Calculated properties

orthorhombic MoPt₂ in #71, +0.8% biaxial strain in the (100) plane by PET-OMat-S (machine-learned potential) (remark: without LO-TO splitting) → ω_max(Γ) 173 cm^-1
rhombohedral Cs₂RbRhF₆ in #148 by PBEsol (remark: without LO-TO splitting) → ω_max(Γ) 533 cm^-1
trigonal TaMo₃Se₇Te in #156, at 3 GPa by HSE06+D3(BJ) → cell volume per atom 19 Å3/atom
monoclinic SrSn₅Te₆ in #12 by r²SCAN → reciprocal of the direction-averaged inverse hole effective mass 0.100 m₀
monoclinic MgZnPoTe in #9 by r²SCAN → lowest zone-centre optic mode frequency (negative when imaginary) 45.21 cm^-1, average ε∞ 7.060, directionally averaged long-wavelength refractive index 2.657
orthorhombic CdHg₂Se₂Te in #44 by PBEsol → density ρ 7.261 g/cm³, average nearest-neighbor distance 2.670 Å, lattice parameter along the a axis 4.424 Å, cell parameter along the b axis 13.26 Å, cell length c 6.232 Å, mean bond length between the Cd site and its 4 nearest neighbours 2.713 Å
Ti₂InN MAX phase by OFR2 → electronic DOS in a window of about ±0.2 eV centered on the Fermi energy 0.529 states/eV per atom
monoclinic In₄Al₂NAs₅ in #6 by MACE-MPA-0 (machine-learned potential) → GH 25.99 GPa, polycrystalline Young's modulus (Hill) 68.77 GPa, Hill-averaged Poisson ratio 0.323, empirical Vickers hardness estimate 3.925 GPa, polycrystalline P-wave velocity 4.429 km/s, polycrystalline transverse sound velocity 2.266 km/s
δ′-dititanium nitride, +1% biaxial strain in the (001) plane by HSE06 (remark: without LO-TO splitting) → ω_max(Γ) 659 cm^-1
CdHg2Se3 in Cmc21 by r²SCAN+D4 → cell volume per atom 29 Å3/atom
monoclinic Ca₄ZnCuO₆ in #12 by r²SCAN (remark: without LO-TO splitting) → ω_max(Γ) 676 cm^-1
triclinic Cs₂Hg₃Sn₂S₈ in #2 by PBEsol → cell volume per atom 29 Å3/atom
rock-salt AgCl in Fm-3m, -0.8% uniaxial strain along [111] by PBEsol → lowest zone-centre optic mode frequency (negative when imaginary) 113.8 cm^-1, average ε∞ 5.526, directionally averaged long-wavelength refractive index 2.351, ne − no -0.010 [experiment: unstrained AgCl (Fm-3m): electronic permittivity = 4, refractive index = 2.0105 (at 1500 nm, 297 K)]
Hf3WC4 in Pm-3m by r²SCAN → density ρ 13.51 g/cm³, average nearest-neighbor distance 2.276 Å, lattice parameter along the a axis 4.552 Å, mean bond length between the W site and its 6 nearest neighbours 2.276 Å
monoclinic Fr₄AgAu₃S₄ in #12 by r²SCAN → average ε∞ 4.098, directionally averaged long-wavelength refractive index 2.025
trigonal V₆N in #162 by MACE-MPA-0 (machine-learned potential) (remark: without LO-TO splitting) → ω_max(Γ) 515 cm^-1
trigonal Mg₂HgCd₃S₃Te₃ in #157 by PBEsol (remark: doubtful: the gap is so narrow that the bands may be inverted) → electron band mass 0.09 m₀
rhombohedral strontium zinc oxide in #166, at 12 GPa by HSE06 → cell volume per atom 16 Å3/atom [experiment: SrZnO2 (Pnma) at ambient pressure: volume = 13.90 Å³/atom (diffraction)]
tetragonal CoNi₃Ga₄Ge₄ in #121, -1.2% uniaxial strain along [110] by PET-OMat-S (machine-learned potential) → lowest zone-centre optic mode frequency (negative when imaginary) 84.66 cm^-1
Ti2In in Cmcm, -2.25% biaxial strain in the (001) plane, other dimensions held by r²SCAN → computed E_gap 0.0 eV
cubic Ti₃Sn in #221, -0.8% biaxial strain in the (001) plane by BEEF-vdW → cell volume per atom 18 Å3/atom
orthorhombic RuPtO₄ in #65, -1.2% biaxial strain in the (001) plane by HSE06 → cell volume per atom 10 Å3/atom
monoclinic IrSiSe in #14, on the lattice of IrSiTe by r²SCAN → average nearest-neighbor distance 2.457 Å, mean bond length between the Se site and its 4 nearest neighbours 2.666 Å
Ga5PBi2Sb2 in R3m by r²SCAN → electronic DOS in a window of about ±0.2 eV centered on the Fermi energy 0.057 states/eV per atom
tetragonal K₂N₃Br in #127 by PET-OMat-S (machine-learned potential) → GH 10.25 GPa, polycrystalline Young's modulus (Hill) 25.70 GPa, C11 41.39 GPa, C12 26.00 GPa, C13 -7.40 GPa, C33 53.49 GPa
orthorhombic ordered BaSe₀.₂₅Te₀.₇₅ in #47 by PBEsol → cell volume per atom 40 Å3/atom
TiW2 in Fd-3m by PBEsol → cell volume per atom 17 Å3/atom
rhombohedral zirconium diselenide in #166 by rVV10 (remark: without LO-TO splitting) → ω_max(Γ) 246 cm^-1
Mg2SeTe in R-3m, +1% uniaxial strain along [1-100] by DD-RSH-CAM → computed E_gap 1.2 eV
monoclinic PoSe₂ in #12 by HSE06+D3 (remark: doubtful: the cell's symmetry or starting geometry may have kept it from a lower structure; without LO-TO splitting) → ω_max(Γ) 244 cm^-1
BaPt2Li4 in I4/mmm by HSE06 → formation energy per atom -0.4 eV per atom
rhombohedral MgCd₂ZnTe₄ in #160 by HSE06 → computed direct band gap 1.840 eV